Calculated properties

HfGa2 [P6/mmm] / DFT (PBEsol) / density of states within about 0.4 eV of the Fermi level: 0.223 states/eV per atom
Ba2SrMgSe2S2 [Pm], 3/3 superlattice / DFT (r2SCAN) / formation energy: -2.1 eV per atom
HfNiGe [P-6m2] / OFR2 (remark: doubtful: it includes the strain energy of another functional's geometry) / formation energy: -0.7 eV per atom
AuB2 [P6/mmm] / hybrid DFT (HSE06) (remark: doubtful: it includes the strain energy of another functional's geometry) / formation energy: 0.7 eV per atom
InSb2Se, free-standing 2D crystal / HSE06+D3(BJ) / density of states within about 0.2 eV of the Fermi level: 0.532 states/eV per atom
YSeS [Pmmn], 2/2 superlattice / DFT (PBEsol) / volume: 23 Å³ per atom
Sr2RuNbO6 [Fm-3m] / DFT (r2SCAN) / volume: 13 Å³ per atom
TaNbGaC [Pc], 2/2 superlattice / PET-MAD-S 1.6 (machine-learned potential) / volume: 14 Å³ per atom
Au2NiGa [I4/mmm] / PBEsol+DMFT / largest lasting moment of a d shell in the paramagnet: 0.150 μB / largest instantaneous moment of a d shell: 0.970 μB / mass enhancement of the quasiparticles: 1.480
Ta2Ni3 [P4/nmm] / MGGAC / density of states within about 0.4 eV of the Fermi level: 0.473 states/eV per atom
HfInN2 [P4/mmm], 3 + 3 superlattice / DFT (PBEsol) / formation energy: -0.8 eV per atom
3R-WSe2 [R3m] / r2SCAN+rVV10 / volume: 21 Å³ per atom [observed: WSe2 (P63/mmc): volume 20.26 Å³/atom (diffraction)]
Eu2HFCl2 [P2_1/m], 2/2 superlattice / DFT (PBEsol) / formation energy: -2.4 eV per atom
NiGe [P6/mmm] / DFT (PBEsol) / density of states within about 0.4 eV of the Fermi level: 0.615 states/eV per atom
TaNb3Co2Ni2 [I4mm], 1/1 superlattice / HISS / calculated band gap: 0.0 eV
Ca2Mg2TaNbN6 [C2], 1 + 1 superlattice / hybrid DFT (HSE06) / calculated band gap: 2.3 eV
RhSnS [P21/c] / DFT (PBEsol) (remark: doubtful: the gap is so narrow that the bands may be inverted) / mean electron effective mass: 3.50 electron masses
Rh2SnSiS2 [P-1], 4 + 4 superlattice / DFT (r2SCAN) / formation energy: -0.6 eV per atom
Sc2SeSF2 [P4mm], 1/1 superlattice / mBJ / hole mass (harmonic mean over directions): 0.582 m_e
AlGaN2 [P3m1], 1 + 1 superlattice / DFT (r2SCAN) / shear modulus (Hill average): 122.1 GPa / Young's modulus (Hill average): 305.8 GPa / Poisson's ratio (Hill average): 0.252 / Vickers hardness (empirical estimate): 18.44 GPa / longitudinal speed of sound in a polycrystal: 8.809 km/s / transverse speed of sound in a polycrystal: 5.074 km/s
NaSrSb [F-43m] / DFT (PBEsol) / bulk modulus: 26 GPa
zinc-blende BP / GFN1-xTB (tight binding) / hole mass (harmonic mean over directions): 0.236 m_e
ZrTiMn2Co2Ga2 [P-4m2], 1/1 superlattice / optB88-vdW / calculated band gap: 0.0 eV
Ag3Sn [I4/mmm] / DFT (PBEsol) / density of states within about 0.4 eV of the Fermi level: 0.287 states/eV per atom